HSE06 hybrid DFT gives orthorhombic Gd2OS2 in Pnma, orthorhombic a calculated VBM–CBM gap of 3.01 eV. DD-r²SCANH with spin-orbit coupling predicts that Ba2PbO4 in Pbam has a calculated VBM–CBM gap of 3.27 eV. Experimentally, Ba2PbO4 (I4/mmm) has a band gap of 1.45 eV (powder, diffuse reflectance). r2SCAN meta-GGA gives tetragonal Ga4Co5Fe in P4/mmm, tetragonal a calculated VBM–CBM gap of 0.00 eV. r2SCAN meta-GGA gives Sr3Al2P4 in C2/c a calculated VBM–CBM gap of 1.63 eV. r2SCAN meta-GGA gives YTaPt6 in P4/mmm a calculated VBM–CBM gap of 0.00 eV. HSE06 hybrid DFT predicts that BeHgGe2P4 in I-4 has a calculated VBM–CBM gap of 1.60 eV. HSE06 hybrid DFT predicts that rhombohedral Al2CaSb2O7 in R32, rhombohedral has a calculated VBM–CBM gap of 4.31 eV. HSE06 hybrid DFT predicts that tetragonal MgLi2F4 in P4_122, tetragonal has a calculated VBM–CBM gap of 10.12 eV. DD-RSH-CAM with spin-orbit coupling gives trigonal Bi2SrO6 in P-31m, trigonal a calculated VBM–CBM gap of 4.07 eV. As measured, Bi2SrO6 (P-31m) has an optical gap of 2.0 eV (diffuse reflectance). r2SCAN meta-GGA gives Sr17ScCu18P18 in P-3m1 a calculated VBM–CBM gap of 0.00 eV. r2SCAN meta-GGA gives monoclinic CoNi2Se4 in C2/m, monoclinic a calculated VBM–CBM gap of 0.00 eV. HSE06 hybrid DFT gives Cr15Ta16TeO88 in R3m a calculated VBM–CBM gap of 3.17 eV.